Computed values

r²SCAN gives Mo1 Si1 Ti1 (P3m1, #156) (remark: without LO-TO splitting) a top optical phonon of 430 cm-1.
PET-OMat-S (machine-learned potential) gives vanadium diphosphide (VP$_2$) (P6/mmm, #191) (remark: without LO-TO splitting) a top optical phonon of 234 cm-1.
PBEsol gives caesium hexafluorogermanate (Cs$_2$GeF$_6$) (Fm-3m, #225) (remark: without LO-TO splitting) a top optical phonon of 570 cm-1. In the lab, it shows a highest zone-centre phonon of 614 cm⁻¹ (powder, Raman).
PET-OMAD-S (machine-learned potential) gives LaPO4 (I41/amd) (remark: without LO-TO splitting) a top optical phonon of 988 cm-1. Experimentally, LaPO4 (P21/c) has a highest zone-centre phonon of 1092 cm⁻¹ (powder, 295 K, infrared absorption).
PBEsol predicts that zinc blende aluminum monophosphide (remark: without LO-TO splitting) has a top optical phonon of 435 cm-1. When it is measured, the zone-centre TO phonon is 439.4 cm⁻¹ (zincblende, single crystal).
PET-OMAD-S (machine-learned potential) gives InAl3N2As2 (P-4m2) (remark: without LO-TO splitting) a top optical phonon of 594 cm-1.
MACE-MPA-0 (machine-learned potential) predicts that alpha-Sn (Fd-3m) (+3% biaxial strain in the (001) plane, other dimensions held) (remark: without LO-TO splitting) has a top optical phonon of 157 cm-1. Measurements on Sn (alpha-Sn, diamond structure, Fd-3m) find a highest zone-centre phonon of 197 cm⁻¹ (film, Raman spectroscopy).
PBEsol gives LiBGeS4 (I-4) (remark: without LO-TO splitting) a top optical phonon of 670 cm-1.
PBEsol gives MgZnTe2 (P3m1) (remark: without LO-TO splitting) a top optical phonon of 262 cm-1.
PET-OMAD-S (machine-learned potential) gives ε-ZrH2 (I4/mmm) (at 15 GPa) (remark: without LO-TO splitting) a top optical phonon of 1393 cm-1.
PET-OMAD-S (machine-learned potential) predicts that Al1 Ti1 W2 (P4/mmm, #123) (remark: without LO-TO splitting) has a top optical phonon of 358 cm-1.
PET-OMAD-S (machine-learned potential) predicts that elemental ruthenium (Ru) (under 1.5 GPa pressure) (remark: without LO-TO splitting) has a top optical phonon of 258 cm-1.
PBEsol predicts that rutile germanium(IV) oxide (P4$_2$/mnm, #136) (under 4 GPa pressure) (remark: without LO-TO splitting) has a top optical phonon of 839 cm-1. In experiments on GeO2 (rutile-type, P42/mnm) at ambient pressure, the highest zone-centre phonon is 873 cm⁻¹ (300 K, micro-Raman spectroscopy).
PBEsol predicts that Ir1 La1 Si3 (I4mm, #107) (remark: without LO-TO splitting) has a top optical phonon of 386 cm-1.
PBEsol gives Br1 Cs1 O3 (R3m, #160) (remark: without LO-TO splitting) a top optical phonon of 776 cm-1.
PBEsol gives NaNCS (R3m) (remark: without LO-TO splitting) a top optical phonon of 2071 cm-1.